Calculated properties

Compound	Symmetry	Case	Theory	Remark	Mean electron effective mass [m_e]	lab value
H$_{12}$CuSnN$_{2}$O$_{6}$	P-1	+3% biaxial strain in the (100) plane	rev-vdW-DF2	doubtful	3.42	-
Sr2ZnN2	I4/mmm	-2% biaxial strain in the (100) plane	DFT-LDA	-	0.53	-
Y$_{3}$GeN$_{3}$O$_{2}$	Fmm2	-	DFT (r2SCAN)	-	0.73	-
Al$_{2}$GaInO$_{6}$	Cm	-3% biaxial strain in the (010) plane	DFT-LDA	-	0.31	-
Ge$_{5}$Si$_{7}$	Cm	+0.5% biaxial strain in the (001) plane	GFN1-xTB (tight binding)	doubtful: the gap is so narrow that the bands may be inverted	0.29	-
α-Ga2O3	R-3c	+2% uniaxial strain along [0001]	DFT (PBEsol)	-	0.22	Ga2O3 (alpha (corundum, rhombohedral), R-3c): electron mass = 0.316 m_e (film, along c, infrared ellipsometry)
HfSi$_{4}$C$_{5}$	Cm	-	GLLB-SC	-	0.54	-
B$_{2}$NP	P-6m2	at 3 GPa	r²SCAN+D3(BJ)	-	0.11	-